Relaxed structures from a DFT study of B on O's site in Sc2O3 (Ia-3)

They can include metastable forms and reference structures, such as a clean host or a free molecule. Learned potentials proposed many of the starting structures, and made any amorphous part.

A periodic cell (BO47Sc32, charge +1), relaxed in r2SCAN:
80
Lattice="0 0 -9.8336 0 9.8336 0 9.8336 0 0" pbc="T T T"
Sc 4.88 0.019 -9.817
Sc 7.369 2.155 -9.823
Sc 0.009 4.916 -9.826
Sc 0.097 0.001 -9.746
O 3.521 1.313 -8.898
O 6.352 3.642 -8.917
O 1.393 6.23 -8.897
O 8.466 8.571 -8.893
O 8.905 1.419 -8.6
O 0.962 3.544 -8.554
O 5.876 6.32 -8.555
O 6.218 0.962 -8.452
O 3.659 4.003 -8.455
O 3.984 8.459 -8.549
O 8.557 5.879 -8.444
O 1.307 8.915 -8.408
Sc 4.938 2.484 -7.737
Sc 0.01 7.375 -7.713
Sc 2.844 0.029 -7.37
Sc 7.73 0.021 -7.381
Sc 7.049 4.934 -7.388
Sc 2.14 4.952 -7.396
Sc 0.024 2.499 -7.044
Sc 4.931 7.393 -7.049
O 1.335 0.999 -6.305
O 8.568 3.995 -6.325
O 3.662 5.882 -6.322
O 6.222 8.899 -6.329
O 4.043 1.386 -6.244
O 5.882 3.551 -6.224
O 0.964 6.337 -6.209
O 8.905 8.461 -6.162
O 8.475 1.302 -5.877
O 1.422 3.676 -5.899
O 6.356 6.231 -5.869
O 3.534 8.559 -5.871
Sc 0.102 0.041 -5
Sc 4.899 0.023 -4.951
Sc 2.548 2.216 -4.97
Sc 7.366 7.711 -4.955
Sc 7.394 2.818 -4.934
Sc 0.033 4.921 -4.939
Sc 4.956 4.949 -4.928
Sc 2.486 7.044 -4.934
O 6.304 1.299 -3.997
O 3.593 3.676 -4.003
O 8.484 6.279 -3.961
O 1.383 8.556 -4.01
O 8.908 3.55 -3.66
O 3.646 0.958 -3.55
O 3.996 6.33 -3.638
O 5.87 8.424 -3.65
O 6.238 3.996 -3.542
O 1.324 5.851 -3.534
O 8.563 9.023 -3.314
Sc 4.918 2.495 -2.837
Sc 0.094 7.293 -2.778
B 9.269 0.214 -2.649
Sc 2.058 0.074 -2.508
Sc 2.844 4.91 -2.478
Sc 7.745 4.92 -2.464
Sc 6.759 9.825 -2.45
Sc 0.148 2.552 -2.203
Sc 4.888 7.367 -2.101
O 8.57 0.785 -1.574
O 1.325 4.05 -1.373
O 6.224 5.87 -1.403
O 3.62 8.923 -1.408
O 5.868 1.426 -1.282
O 4.006 3.538 -1.302
O 8.911 6.297 -1.286
O 0.933 8.423 -1.252
O 8.486 3.577 -0.987
O 1.38 1.343 -0.946
O 3.536 6.215 -0.939
O 6.264 8.55 -0.914
Sc 2.478 2.842 -0.006
Sc 4.936 4.937 -0.015
Sc 7.39 7.044 -0.006
Sc 2.475 7.733 -0.013

A periodic cell (BO47Sc32, charge +1, atomic moments summing to 1.2 μB), relaxed in r2SCAN with forces of up to 0.31 eV/Å left:
80
Lattice="0 0 -9.8336 0 9.8336 0 9.8336 0 0" pbc="T T T"
Sc 4.893 0.015 -9.821
Sc 0.019 4.92 -9.832
Sc 2.497 7.709 -9.815
Sc 0.084 9.818 -9.796
O 3.525 1.31 -8.893
O 6.362 3.63 -8.918
O 1.399 6.218 -8.889
O 8.471 8.56 -8.896
O 8.921 1.407 -8.61
O 0.968 3.539 -8.558
O 5.88 6.317 -8.553
O 6.221 0.96 -8.465
O 3.666 3.995 -8.451
O 3.993 8.469 -8.536
O 8.563 5.869 -8.445
O 1.304 8.919 -8.403
Sc 4.951 2.483 -7.736
Sc 0.008 7.379 -7.715
Sc 2.825 0.026 -7.371
Sc 7.723 0.014 -7.401
Sc 2.147 4.949 -7.393
Sc 7.053 4.926 -7.381
Sc 0.013 2.498 -7.053
Sc 4.936 7.39 -7.045
O 1.317 1.005 -6.255
O 8.57 3.993 -6.316
O 3.669 5.876 -6.318
O 6.209 8.912 -6.321
O 4.014 1.412 -6.23
O 5.889 3.544 -6.213
O 0.974 6.347 -6.216
O 8.891 8.458 -6.166
O 8.447 1.304 -5.929
O 1.416 3.677 -5.892
O 6.359 6.235 -5.864
O 3.529 8.563 -5.878
Sc 0.028 0.052 -4.977
Sc 2.547 2.214 -4.975
Sc 4.886 0.014 -4.947
Sc 7.418 2.794 -4.907
Sc 0.029 4.958 -4.946
Sc 4.969 4.951 -4.923
Sc 2.487 7.048 -4.929
Sc 7.364 7.728 -4.939
O 6.251 1.3 -4.006
O 3.581 3.682 -4.003
O 8.476 6.281 -3.968
O 1.401 8.564 -4.006
O 8.945 3.592 -3.666
O 3.569 0.974 -3.553
O 4.004 6.331 -3.634
O 5.853 8.444 -3.645
O 6.245 3.983 -3.531
O 1.322 5.872 -3.536
O 8.577 8.981 -3.323
B 9.233 0.336 -2.753
Sc 4.906 2.496 -2.833
Sc 0.079 7.334 -2.776
Sc 2.069 -0.001 -2.46
Sc 6.811 0.012 -2.468
Sc 2.837 4.932 -2.47
Sc 7.753 4.938 -2.473
Sc 0.082 2.529 -2.197
Sc 4.909 7.369 -2.098
O 8.582 0.78 -1.513
O 1.321 4.035 -1.392
O 6.232 5.867 -1.401
O 3.632 8.91 -1.398
O 5.86 1.423 -1.294
O 4.002 3.544 -1.304
O 8.915 6.297 -1.287
O 0.991 8.375 -1.227
O 1.405 1.331 -0.963
O 8.495 3.569 -0.998
O 3.551 6.21 -0.934
O 6.281 8.554 -0.923
Sc 7.382 2.131 -0.005
Sc 2.48 2.835 -0.017
Sc 4.947 4.928 -0.012
Sc 7.396 7.043 -0.008

A periodic cell (BO95Sc64, charge +1, atomic moments summing to 1.2 μB), relaxed in r2SCAN:
160
Lattice="-9.8336 -9.8336 0 -9.8336 0 -9.8336 0 -9.8336 -9.8336" pbc="T T T"
O -11.242 -11.127 -18.709
O -13.822 -13.368 -18.381
O -16.031 -15.69 -18.28
Sc -12.649 -14.751 -17.215
Sc -11.968 -9.829 -17.22
Sc -14.764 -12.288 -16.871
Sc -9.845 -7.353 -16.866
O -15.657 -18.285 -16.058
O -16.032 -13.804 -16.145
O -13.482 -10.774 -16.143
O -8.534 -8.853 -16.065
O -13.823 -16.13 -16.048
O -10.804 -11.232 -15.982
O -18.265 -16.011 -15.711
O -13.343 -13.45 -15.692
O -11.241 -8.549 -15.732
Sc -12.307 -16.86 -14.754
Sc -9.85 -14.749 -14.757
Sc -17.219 -12.635 -14.752
Sc -12.335 -11.964 -14.762
Sc -9.831 -9.807 -14.802
Sc -7.278 -7.636 -14.818
Sc -14.743 -14.732 -14.746
Sc -4.935 -9.843 -14.74
O -13.383 -18.377 -13.815
O -16.116 -16.005 -13.819
O -11.221 -13.413 -13.792
O -8.457 -11.122 -13.826
O -13.426 -8.552 -13.835
O -10.785 -16.131 -13.467
O -15.697 -13.344 -13.461
O -13.841 -11.243 -13.469
O -10.742 -6.275 -13.484
O -13.463 -15.686 -13.359
O -18.384 -13.803 -13.362
O -8.545 -13.829 -13.355
O -6.278 -8.871 -13.379
O -11.116 -10.713 -13.14
Sc -14.763 -17.208 -12.64
Sc -9.778 -12.357 -12.599
B -10.471 -9.513 -12.576
Sc -11.951 -14.75 -12.286
Sc -16.865 -14.744 -12.296
Sc -7.77 -9.859 -12.283
Sc -12.889 -9.84 -12.293
Sc -2.819 -9.833 -12.295
Sc -11.94 -4.915 -12.304
Sc -9.786 -7.321 -12.004
Sc -9.848 -17.207 -11.943
Sc -14.792 -12.315 -11.918
Sc -4.919 -12.294 -11.945
O -11.111 -9.079 -11.327
O -11.134 -18.729 -11.228
O -8.553 -15.689 -11.229
O -13.474 -13.811 -11.225
O -16.062 -10.765 -11.219
O -6.211 -10.782 -11.232
O -8.538 -5.819 -11.217
O -10.78 -13.369 -11.112
O -8.862 -11.303 -11.064
O -18.75 -11.229 -11.113
O -13.833 -8.43 -11.116
O -3.99 -8.439 -11.128
O -5.858 -6.303 -11.126
O -10.781 -3.541 -11.121
O -11.239 -16.039 -10.775
O -16.163 -13.458 -10.761
O -6.303 -13.477 -10.771
O -3.526 -11.124 -10.774
O -8.45 -8.524 -10.794
O -11.207 -6.277 -10.812
O -13.417 -11.13 -10.746
Sc -7.389 -16.86 -9.838
Sc -9.842 -14.76 -9.828
Sc -12.304 -12.645 -9.828
Sc -7.346 -11.97 -9.818
Sc -17.239 -11.94 -9.825
Sc -9.768 -9.869 -9.783
Sc -14.798 -9.843 -9.798
Sc -4.929 -9.83 -9.846
Sc -0.018 -9.828 -9.829
Sc -12.315 -7.721 -9.825
Sc -2.47 -7.725 -9.838
Sc -7.378 -7.015 -9.839
Sc -9.842 -4.923 -9.831
Sc -4.924 -4.919 -9.827
Sc -12.3 -2.811 -9.836
O -8.444 -13.471 -8.895
O -11.22 -11.124 -8.909
O -16.169 -8.546 -8.879
O -6.324 -8.542 -8.903
O -13.337 -6.22 -8.912
O -3.533 -6.205 -8.895
O -8.466 -3.624 -8.887
O -10.78 -8.448 -8.594
O -0.946 -8.434 -8.55
O -8.895 -16.147 -8.549
O -13.822 -13.355 -8.541
O -15.719 -11.227 -8.531
O -5.848 -11.217 -8.542
O -8.906 -6.312 -8.547
O -11.134 -13.815 -8.438
O -8.539 -10.785 -8.42
O -13.472 -8.897 -8.449
O -3.643 -8.894 -8.444
O -6.216 -5.851 -8.438
O -11.134 -3.983 -8.441
O -8.571 -0.928 -8.411
Sc -9.845 -12.308 -7.724
Sc -14.751 -7.373 -7.735
Sc -4.924 -7.368 -7.727
Sc -9.854 -2.462 -7.71
Sc -7.716 -14.738 -7.387
Sc -16.874 -9.839 -7.358
Sc -11.955 -9.845 -7.383
Sc -7.031 -9.821 -7.38
Sc -7.739 -4.917 -7.373
Sc -2.818 -4.925 -7.369
Sc -9.849 -7.374 -7.035
Sc -4.927 -2.466 -7.02
O -13.476 -10.773 -6.314
O -8.564 -8.89 -6.322
O -11.136 -5.851 -6.313
O -1.289 -5.859 -6.311
O -6.215 -3.984 -6.308
O -8.89 -13.343 -6.213
O -10.786 -11.23 -6.214
O -5.879 -8.431 -6.211
O -3.972 -6.324 -6.199
O -8.908 -3.522 -6.2
O -6.332 -11.119 -5.869
O -11.247 -8.544 -5.879
O -8.464 -6.204 -5.857
O -3.532 -3.631 -5.854
O -6.324 -1.291 -5.851
Sc -4.966 -9.828 -4.952
Sc -9.829 -14.731 -4.931
Sc -12.303 -11.938 -4.919
Sc -9.849 -9.836 -4.925
Sc -7.405 -7.724 -4.919
Sc -2.438 -7.052 -4.9
Sc -4.914 -4.922 -4.922
Sc -7.378 -2.813 -4.919
O -8.456 -11.119 -3.979
O -6.321 -6.208 -3.986
O -1.402 -3.621 -3.981
O -8.919 -8.439 -3.634
O -5.86 -3.531 -3.628
O -3.991 -1.394 -3.63
O -11.134 -10.767 -3.529
O -6.231 -8.9 -3.526
O -3.623 -5.871 -3.522
Sc -9.846 -12.29 -2.81
Sc -4.953 -7.356 -2.83
Sc -7.749 -9.833 -2.458
Sc -7.023 -4.926 -2.458
O -3.626 -3.987 -1.397
O -5.862 -6.317 -1.292
O -8.455 -8.545 -0.938
Sc -4.917 -4.921 -0.012

A periodic cell (BO47Sc32, charge +1, net moment 2 μB), relaxed in HSE06 with forces of up to 0.28 eV/Å left:
80
Lattice="0 0 -9.8336 0 9.8336 0 9.8336 0 0" pbc="T T T"
Sc 4.894 0.012 -9.819
Sc 7.375 2.136 -9.828
Sc 0.022 4.921 -9.83
Sc 2.496 7.713 -9.821
Sc 0.084 9.818 -9.791
O 3.53 1.31 -8.893
O 6.352 3.631 -8.915
O 1.399 6.224 -8.888
O 8.476 8.555 -8.892
O 8.916 1.404 -8.608
O 0.97 3.543 -8.554
O 6.223 0.961 -8.467
O 3.662 3.993 -8.457
O 5.88 6.313 -8.55
O 3.991 8.47 -8.537
O 8.56 5.87 -8.448
O 1.307 8.916 -8.408
Sc 4.949 2.484 -7.741
Sc 0.011 7.377 -7.717
Sc 2.828 0.021 -7.373
Sc 7.724 0.012 -7.401
Sc 2.145 4.949 -7.393
Sc 7.051 4.926 -7.381
Sc 0.015 2.5 -7.048
Sc 4.932 7.39 -7.043
O 8.568 3.991 -6.313
O 3.664 5.878 -6.314
O 6.211 8.907 -6.318
O 1.323 1.006 -6.245
O 4.02 1.402 -6.242
O 5.89 3.547 -6.217
O 0.972 6.34 -6.216
O 8.885 8.46 -6.165
O 8.451 1.305 -5.935
O 1.416 3.676 -5.894
O 6.349 6.236 -5.867
O 3.533 8.56 -5.876
Sc 0.026 0.049 -4.983
Sc 2.568 2.224 -4.997
Sc 4.888 0.014 -4.95
Sc 7.421 2.796 -4.907
Sc 4.967 4.95 -4.924
Sc 0.03 4.952 -4.943
Sc 2.484 7.046 -4.929
Sc 7.358 7.721 -4.946
O 6.244 1.303 -4.004
O 3.589 3.678 -4.003
O 8.481 6.287 -3.966
O 1.396 8.565 -4
O 8.942 3.599 -3.657
O 3.563 0.98 -3.566
O 4.001 6.328 -3.63
O 5.86 8.449 -3.642
O 6.25 3.983 -3.537
O 1.325 5.874 -3.538
O 8.578 8.981 -3.322
B 9.231 0.339 -2.752
Sc 4.907 2.499 -2.835
Sc 0.082 7.331 -2.774
Sc 6.809 0.013 -2.468
Sc 2.837 4.927 -2.472
Sc 7.752 4.94 -2.472
Sc 2.075 9.83 -2.456
Sc 0.071 2.537 -2.183
Sc 4.911 7.368 -2.096
O 8.581 0.775 -1.508
O 1.324 4.033 -1.385
O 6.234 5.87 -1.396
O 3.633 8.907 -1.395
O 5.866 1.418 -1.297
O 4.001 3.547 -1.307
O 8.914 6.291 -1.289
O 0.993 8.384 -1.231
O 1.4 1.333 -0.968
O 8.489 3.572 -0.99
O 3.554 6.213 -0.94
O 6.278 8.552 -0.928
Sc 2.48 2.835 -0.017
Sc 4.944 4.93 -0.012
Sc 7.395 7.039 -0.007

A periodic cell (BO47Sc32, charge +1), relaxed in HSE06 with forces of up to 0.31 eV/Å left:
80
Lattice="0 0 -9.8336 0 9.8336 0 9.8336 0 0" pbc="T T T"
Sc 4.881 0.013 -9.817
Sc 7.359 2.161 -9.812
Sc 0.012 4.917 -9.822
Sc 0.099 9.83 -9.743
O 3.529 1.313 -8.9
O 6.341 3.641 -8.912
O 1.392 6.232 -8.894
O 8.473 8.564 -8.887
O 8.9 1.412 -8.601
O 0.964 3.549 -8.552
O 5.876 6.317 -8.552
O 6.22 0.964 -8.454
O 3.656 3.999 -8.461
O 3.982 8.463 -8.548
O 8.553 5.878 -8.447
O 1.309 8.911 -8.417
Sc 4.935 2.483 -7.738
Sc 0.011 7.371 -7.715
Sc 2.845 0.027 -7.374
Sc 7.732 0.019 -7.382
Sc 7.046 4.933 -7.386
Sc 2.14 4.951 -7.396
Sc 0.026 2.502 -7.041
Sc 4.928 7.392 -7.048
O 1.337 0.998 -6.307
O 4.041 1.381 -6.251
O 8.568 3.995 -6.317
O 3.66 5.883 -6.318
O 6.224 8.897 -6.325
O 5.884 3.554 -6.226
O 0.966 6.33 -6.212
O 8.899 8.464 -6.161
O 8.481 1.307 -5.882
O 1.42 3.674 -5.904
O 6.348 6.234 -5.872
O 3.54 8.559 -5.873
Sc 0.106 0.046 -5.004
Sc 4.9 0.027 -4.954
Sc 2.553 2.219 -4.971
Sc 7.358 7.707 -4.963
Sc 7.398 2.822 -4.93
Sc 0.04 4.917 -4.936
Sc 4.956 4.948 -4.928
Sc 2.487 7.044 -4.935
O 6.298 1.304 -3.993
O 3.605 3.672 -4.005
O 8.49 6.286 -3.963
O 1.377 8.556 -4.009
O 8.907 3.563 -3.65
O 3.647 0.96 -3.56
O 3.994 6.324 -3.637
O 5.873 8.433 -3.648
O 6.242 3.996 -3.547
O 1.329 5.857 -3.538
O 8.56 9.027 -3.308
Sc 4.918 2.496 -2.84
Sc 0.1 7.289 -2.778
B 9.269 0.21 -2.643
Sc 2.053 0.08 -2.509
Sc 2.844 4.904 -2.482
Sc 7.744 4.924 -2.463
Sc 6.755 9.826 -2.45
Sc 0.149 2.563 -2.196
Sc 4.887 7.365 -2.101
O 8.566 0.776 -1.572
O 1.329 4.049 -1.365
O 6.226 5.871 -1.395
O 3.617 8.918 -1.402
O 5.871 1.419 -1.284
O 4.006 3.544 -1.307
O 8.913 6.287 -1.29
O 0.934 8.429 -1.255
O 8.482 3.578 -0.979
O 1.369 1.348 -0.943
O 3.541 6.218 -0.945
O 6.259 8.545 -0.922
Sc 2.48 2.843 -0.007
Sc 4.934 4.938 -0.015
Sc 7.391 7.038 -0.007
Sc 2.477 7.733 -0.015

A periodic cell (BO47Sc32, charge +1, net moment 2 μB), relaxed in DD-RSH-CAM with forces of up to 0.29 eV/Å left:
80
Lattice="0 0 -9.8336 0 9.8336 0 9.8336 0 0" pbc="T T T"
Sc 4.896 0.013 -9.818
Sc 7.37 2.14 -9.826
Sc 0.024 4.921 -9.832
Sc 2.49 7.715 -9.823
Sc 0.083 9.818 -9.789
O 3.539 1.313 -8.893
O 6.344 3.628 -8.91
O 1.393 6.226 -8.883
O 8.481 8.549 -8.886
O 8.907 1.398 -8.611
O 0.969 3.551 -8.552
O 6.227 0.964 -8.47
O 3.657 3.991 -8.466
O 8.559 5.871 -8.454
O 5.881 6.305 -8.545
O 3.985 8.476 -8.534
O 1.309 8.914 -8.411
Sc 4.946 2.485 -7.741
Sc 0.013 7.375 -7.716
Sc 2.825 0.026 -7.374
Sc 7.725 0.014 -7.401
Sc 2.145 4.946 -7.393
Sc 7.055 4.923 -7.38
Sc 0.017 2.498 -7.054
Sc 4.931 7.389 -7.045
O 8.57 3.984 -6.305
O 3.66 5.883 -6.309
O 6.213 8.903 -6.314
O 1.321 1.006 -6.233
O 4.021 1.396 -6.249
O 5.896 3.552 -6.222
O 0.977 6.334 -6.219
O 8.879 8.463 -6.166
O 8.458 1.309 -5.942
O 1.414 3.672 -5.898
O 6.341 6.237 -5.871
O 3.54 8.56 -5.883
Sc 0.018 0.035 -4.996
Sc 2.582 2.23 -5.006
Sc 7.353 7.716 -4.952
Sc 4.886 0.017 -4.948
Sc 7.425 2.795 -4.899
Sc 4.969 4.945 -4.927
Sc 0.03 4.955 -4.941
Sc 2.486 7.052 -4.927
O 6.236 1.304 -4.001
O 3.601 3.675 -4.003
O 8.482 6.297 -3.963
O 1.39 8.565 -3.997
O 3.557 0.981 -3.571
O 8.939 3.62 -3.648
O 4.002 6.321 -3.633
O 5.867 8.452 -3.643
O 6.253 3.982 -3.541
O 1.33 5.877 -3.545
O 8.583 8.986 -3.313
B 9.219 0.347 -2.756
Sc 4.911 2.497 -2.836
Sc 0.083 7.331 -2.775
Sc 6.812 0.011 -2.468
Sc 2.839 4.933 -2.471
Sc 7.751 4.941 -2.471
Sc 2.084 9.82 -2.446
Sc 0.065 2.55 -2.172
Sc 4.909 7.364 -2.1
O 8.585 0.759 -1.505
O 1.33 4.033 -1.377
O 6.237 5.874 -1.389
O 3.634 8.903 -1.385
O 5.872 1.411 -1.3
O 3.995 3.551 -1.314
O 8.912 6.286 -1.291
O 0.994 8.39 -1.236
O 1.395 1.333 -0.969
O 8.488 3.57 -0.986
O 3.56 6.219 -0.938
O 6.268 8.548 -0.932
Sc 2.477 2.832 -0.014
Sc 4.944 4.929 -0.015
Sc 7.392 7.037 -0.004

A periodic cell (BO47Sc32, charge +1), relaxed in DD-RSH-CAM with forces of up to 0.16 eV/Å left:
80
Lattice="0 0 -9.8336 0 9.8336 0 9.8336 0 0" pbc="T T T"
Sc 4.879 0.016 -9.815
Sc 7.362 2.159 -9.814
Sc 0.01 4.917 -9.824
Sc 0.093 9.829 -9.748
O 3.533 1.319 -8.894
O 6.336 3.634 -8.91
O 1.381 6.237 -8.89
O 8.477 8.56 -8.879
O 8.895 1.405 -8.599
O 6.224 0.973 -8.46
O 0.964 3.556 -8.547
O 3.65 3.993 -8.467
O 8.55 5.881 -8.453
O 5.88 6.308 -8.549
O 3.977 8.47 -8.545
O 1.312 8.911 -8.423
Sc 4.936 2.482 -7.733
Sc 0.01 7.372 -7.712
Sc 2.845 0.028 -7.372
Sc 7.729 0.023 -7.384
Sc 7.049 4.931 -7.387
Sc 2.141 4.954 -7.398
Sc 4.928 7.393 -7.053
Sc 0.026 2.5 -7.043
O 1.337 0.998 -6.303
O 8.566 3.989 -6.309
O 3.658 5.888 -6.314
O 6.23 8.891 -6.322
O 4.032 1.382 -6.248
O 5.89 3.563 -6.228
O 0.97 6.325 -6.214
O 8.9 8.479 -6.161
O 8.489 1.309 -5.887
O 1.423 3.67 -5.914
O 6.344 6.238 -5.878
O 3.546 8.554 -5.878
Sc 0.105 0.045 -5.007
Sc 4.901 0.025 -4.955
Sc 2.546 2.225 -4.957
Sc 7.359 7.706 -4.965
Sc 7.399 2.819 -4.929
Sc 0.042 4.916 -4.934
Sc 4.959 4.95 -4.927
Sc 2.489 7.046 -4.935
O 6.292 1.307 -3.99
O 3.619 3.667 -4.007
O 8.495 6.293 -3.96
O 1.373 8.554 -4.009
O 3.652 0.959 -3.566
O 8.899 3.575 -3.645
O 6.248 3.993 -3.553
O 3.99 6.318 -3.633
O 5.875 8.434 -3.649
O 1.33 5.863 -3.542
O 8.562 9.033 -3.304
Sc 4.922 2.495 -2.837
Sc 0.094 7.293 -2.777
B 9.256 0.207 -2.643
Sc 2.057 0.08 -2.509
Sc 2.84 4.902 -2.483
Sc 7.746 4.922 -2.463
Sc 6.76 9.821 -2.45
Sc 0.158 2.564 -2.205
Sc 4.886 7.364 -2.1
O 8.566 0.761 -1.578
O 1.328 4.045 -1.357
O 6.232 5.874 -1.387
O 3.611 8.918 -1.394
O 5.875 1.411 -1.285
O 3.999 3.55 -1.312
O 8.909 6.282 -1.291
O 0.941 8.433 -1.261
O 8.496 3.566 -0.985
O 1.362 1.349 -0.941
O 3.545 6.221 -0.947
O 6.247 8.543 -0.923
Sc 2.476 2.839 -0.007
Sc 4.933 4.938 -0.015
Sc 7.387 7.043 -0.005
Sc 2.475 7.733 -0.016
